rhombohedral CdAl2O4 (space group R3m, no. 160)
functional: EV93
calculated E_gap: 2.5 eV

tetragonal ZrWGe (space group P4/nmm, no. 129)
functional: HSE06
calculated E_gap: 0.0 eV

triclinic C24H15NF6O8S8 (space group P-1, no. 2)
functional: LDA
remark: doubtful: the gap is so narrow that the bands may be inverted
directionally averaged hole effective mass (harmonic mean): 1.629 m0

tetragonal TiPdSi (space group P4/nmm, no. 129)
functional: RPA@r2SCAN
enthalpy of formation: -0.4 eV atom⁻¹

tetragonal ZnLa2C2 (space group I4/mmm, no. 139), cell parameters taken from MgLa2C2
functional: PBEsol
DOS within ~0.2 eV of EF: 0.684 states/eV per atom

orthorhombic Zn2Cd2SeTe3 (space group Amm2, no. 38)
functional: PBEsol
enthalpy of formation: -0.4 eV atom⁻¹

orthorhombic Cr3Rh13 (space group Amm2, no. 38), P = 16 GPa
functional: mBEEF
DOS within ~0.4 eV of EF: 0.953 states/eV per atom
spin polarization near EF: 11.28 %

BaCaAl4Se4Te4 (space group C222)
functional: evGW0@r2SCAN
calculated direct gap Eg,dir: 3.950 eV
median ħω of optical transitions: 6.686 eV

monoclinic C2H6O6 (space group P21/c, no. 14)
functional: r2SCAN+D3(BJ)
length of lattice vector a: 5.801 Å
lattice constant b: 3.450 Å
c-axis length: 11.57 Å
calculated density: 1.869 g/cc
avg. NN distance rNN: 1.123 Å
conventional-cell β: 104.7 °
measured: a = 6.121, c = 11.89 Å (298 K, powder X-ray diffraction, on the paper's own axes)

orthorhombic Ir5Si3 (space group Cmmm, no. 65)
functional: r2SCAN
V/N: 13 Å³/atom

trigonal In2TiF6 (space group P-3m1, no. 164), under uniaxial strain of +1.6% in the [1-100] direction
functional: PBEsol
V/N: 16 Å³/atom

tetragonal Co4Ni3Ga (space group I4/mmm, no. 139), cell parameters taken from Pt4Ni3Ga
functional: PBEsol+DMFT
calculated E_gap: 0.0 eV